crystal & space group & case & theory & remark & result & lab value \\
\hline
Mo$_{3}$Te$_{8}$Ti & Pm & - & DFT (PBE) & - & D(E) averaged from about 0.4 eV below to about 0.4 eV above E$_{F}$ 0.485 states/eV per atom & - \\
tungstenite (tungsten disulfide) & P6$_{3}$/mmc & 2D form, thickness of 2 layers & optB88-vdW & - & theoretical bandgap 1.4 eV & WS2 (2H, P63/mmc): optical gap = 1.99 eV (monolayer, film, photoluminescence) \\
(110)-oriented CdNa$_{2}$Si surface & F-43m & 9.9 Å thin film & DFT (PBE) & doubtful & D(E) averaged from about 0.2 eV below to about 0.2 eV above E$_{F}$ 0.073 states/eV per atom & - \\
SrHfSb4 & Aem2 & W substituting for Hf, 1 in 4 & DFT (PBE) & - & a-axis lattice constant 18.45 angstrom; b 6.226 angstrom; c-axis lattice parameter 6.068 angstrom; average distance from the dopant site to its 9 nearest neighbors 3.030 angstrom; change in average atomic volume 0.257 % & - \\
InLiO & P4/mmm & neutral oxygen monovacancy, biaxial ε$_{∥}$ = -1.5%, (001) plane in the ordered lattice's basis, cell size 24 atoms & SCAN & - & D(E) averaged from about 0.4 eV below to about 0.4 eV above E$_{F}$ 0.157 states/eV per atom & - \\
(010)-oriented TiW surface & Cmmm & 4.5 Å thin film & DFT (PBEsol) & - & surface energy σ 2.7 J m-2 & - \\
BiSbSeTe$_{2}$ & P-1 & neutral antimony monovacancy, supercell of 30 atoms & r2SCAN+D3(BJ) & doubtful & net magnetic moment of the simulation cell (spin only) 0.453 μB; highest spin magnetic moment among all atomic sites 0.127 μB & - \\
GeSb2Se2Te2 & R3m & sheet, 1 layer & HSE06 hybrid DFT & - & theoretical bandgap 0.9 eV & - \\
(11-20)-oriented N$_{2}$TaW surface & P3m1 & 6.1 Å thin film & DFT (PBEsol) & - & EA 3.9 eV & - \\
AsIn$_{2}$N & R3m & neutral arsenic monovacancy, 52 atoms per supercell, pure elements as reference & DFT (PBEsol) & - & E$_{form}$ -0.2 eV & - \\
AuPd & R-3m & neutral gold monovacancy, supercell of 32 atoms, under palladium-rich conditions & DFT (PBE) & - & E$_{form}$ 1.0 eV & - \\
Al$_{2}$B$_{3}$GaN$_{3}$P$_{3}$ & P31m & neutral aluminum antisite on the boron site (site 2 of 2), 36 atoms per supercell, pure elements as reference & PBE+D3(BJ) & - & E$_{form}$ -0.4 eV & - \\
K6Si2O7 & P21/c & - & r2SCAN meta-GGA & - & E$_{f}$ -2.4 eV/atom & - \\
(11-20)-oriented AgHg$_{2}$InY$_{4}$ surface & R-3m & 5.2 Å thin film & r2SCAN meta-GGA & - & WF 3.5 eV & - \\
Cr$_{2}$SbTe & P-6m2 & - & DFT (PBEsol) & - & V/N 20 Å3/atom & - \\
(100)-oriented ordered Ta$_{0.5}$Nb$_{0.5}$N surface & Imm2 & 8.8 Å thin film & DFT (PBEsol) & - & surface energy σ 3.3 J m-2 & - \\
C$_{3}$Hf$_{4}$N$_{3}$Zr$_{2}$ & Cm & boron on the carbon site (site 2 of 3), 8.33% B doping & BLYP & - & D(E) averaged from about 0.4 eV below to about 0.4 eV above E$_{F}$ 0.217 states/eV per atom & - \\
cubic perovskite potassium magnesium fluoride & - & zinc on the magnesium site, 1/8 substitution & DFT (PBEsol) & - & theoretical largest E$_{g}$ near the Fermi energy 6.328 eV; theoretical E$_{gap}$ (HOMO-LUMO) 6.328 eV & - \\
wurtzite CdTe & P63mc & neutral Cd vacancy, 36-atom cell, Te-rich & MACE-MPA-0 (machine-learned potential) & - & E$_{form}$ 0.4 eV & - \\
TaW & - & thin (010)-oriented layer, slab thickness ca. 9 Å, Miller indices {110} in the underlying cubic lattice, Nb substitution at the outermost Ta positions & PW91 & - & D(E) averaged from about 0.2 eV below to about 0.2 eV above E$_{F}$ 0.768 states/eV per atom & - \\
MgZnCl4 & P2/m & sheet, 1 layer & PET-MAD-S 1.6+D3(BJ) (machine-learned potential) & - & E$_{f}$ -1.8 eV/atom & - \\
NiClI & R3m & - & PET-OMat-S+D3(BJ) (machine-learned potential) & without LO-TO splitting & highest phonon wavenumber at q = 0 (without LO–TO splitting) 238 cm⁻¹ & - \\
CdPbSeTe & R3m & arsenic on the selenium site, 1/7 substitution & DFT (PBEsol) & - & substitution energy 1.2 eV & - \\
(010)-oriented GeSiTaTi surface & Cm & 7.1 Å thin film & DFT (PBE) & - & WF 4.3 eV & - \\